Calculated properties

* L12 AlNi3: r2SCAN+rVV10 highest magnetic moment on any atom 0.36 μ_B, volume magnetization μ0M 0.24 T, abs(P(EF)) 60 %, energy of the lowest non-ferromagnetic order relative to the ferromagnetic state 27 meV per magnetic atom; vs experimental value: ordered moment = 0.075 μB (cubic Cu3Au type (L1_2), for Ni, magnetisation), saturation moment per atom = 0.0575 μB (L12)
* intermetallic ErFe8Al4 (space group I4/mmm): r2SCAN (remark: 4f moments left out) highest magnetic moment on any atom 2.83 μ_B, volume magnetization μ0M 1.22 T, abs(P(EF)) 27 %, energy of the lowest non-ferromagnetic order relative to the ferromagnetic state 86 meV per magnetic atom
* Gd(OH)2Cl (space group P21/m): r2SCAN (remark: the magnetic order is undecided) highest magnetic moment on any atom 6.89 μ_B, volume magnetization μ0M 1.12 T, energy of the lowest non-ferromagnetic order relative to the ferromagnetic state 0.0 meV per magnetic atom
* intermetallic Ni3In (space group Pm-3m): r2SCAN highest magnetic moment on any atom 0.36 μ_B, volume magnetization μ0M 0.21 T, abs(P(EF)) 65 %, energy of the lowest non-ferromagnetic order relative to the ferromagnetic state 25 meV per magnetic atom
* MnZr2N3 (space group Immm): r2SCAN highest magnetic moment on any atom 2.07 μ_B, volume magnetization μ0M 0.00 T, abs(P(EF)) 0.00 %, energy of the lowest non-ferromagnetic order relative to the ferromagnetic state -24 meV per magnetic atom
* CoSi31B16P16 (space group C2): r2SCAN (remark: the magnetic order is undecided) highest magnetic moment on any atom 1.06 μ_B, volume magnetization μ0M 0.01 T, energy of the lowest non-ferromagnetic order relative to the ferromagnetic state 0.0 meV per magnetic atom
* copper beryllium sulfide CuBe15S16 (space group I-42m): r2SCAN (remark: the magnetic order is undecided) highest magnetic moment on any atom 0.40 μ_B, volume magnetization μ0M 0.02 T, energy of the lowest non-ferromagnetic order relative to the ferromagnetic state -6 meV per magnetic atom
* nickel silicide Ni7Si (space group Fm-3m): r2SCAN highest magnetic moment on any atom 0.88 μ_B, volume magnetization μ0M 0.52 T, abs(P(EF)) 64 %, energy of the lowest non-ferromagnetic order relative to the ferromagnetic state 32 meV per magnetic atom
* magnesium iron chromium oxide MgFeCrO4 (space group P4122): r2SCANh highest magnetic moment on any atom 3.78 μ_B, volume magnetization μ0M 0.33 T, energy of the lowest non-ferromagnetic order relative to the ferromagnetic state -126 meV per magnetic atom
* gallium tin technetium oxide Ga16Sn7TcO32 (space group Cm): r2SCAN (remark: the magnetic order is undecided) highest magnetic moment on any atom 3.28 μ_B, volume magnetization μ0M 0.07 T, energy of the lowest non-ferromagnetic order relative to the ferromagnetic state 0.0 meV per magnetic atom
* cadmium iron chloride CdFeCl4 (space group P-42c): r2SCAN+U+rVV10 (remark: the magnetic order is undecided) highest magnetic moment on any atom 3.51 μ_B, volume magnetization μ0M 0.00 T, energy of the lowest non-ferromagnetic order relative to the ferromagnetic state 0.0 meV per magnetic atom
* As8In7OsS32 (space group C2): r2SCAN (remark: the magnetic order is undecided) highest magnetic moment on any atom 0.32 μ_B, volume magnetization μ0M 0.01 T, energy of the lowest non-ferromagnetic order relative to the ferromagnetic state 0.0 meV per magnetic atom